DFT results

Crystal & Space group & System & lab value & Method & Remark & Result \\
\hline
C22H18O2 & No. 2 & at 4 GPa & - & rVV10 & doubtful: the result may have an error that comes from the set-up or the analysis & longest distance from C to its first shell of neighbours 1.515 Å \\
RhGe & P63mc & - & RhGe (Pnma): formation enthalpy -110 kJ/mol (by direct synthesis calorimetry) & DFT-r2SCAN & doubtful & energy of formation 0.01 eV/atom \\
GeNb2C2Sn & No. 119 & - & - & DFT-PBEsol & - & density of states within about 0.2 eV of the Fermi level 0.861 states/eV per atom \\
Mo3TaC2N2 & R-3m & - & - & DFT-r2SCAN & - & density 10.29 g/cm³; mean distance to the nearest neighbour 2.149 Å; lattice constant a 3.040 Å; lattice constant c 31.52 Å; mean distance from the Mo site to its 6 nearest neighbours 2.193 Å \\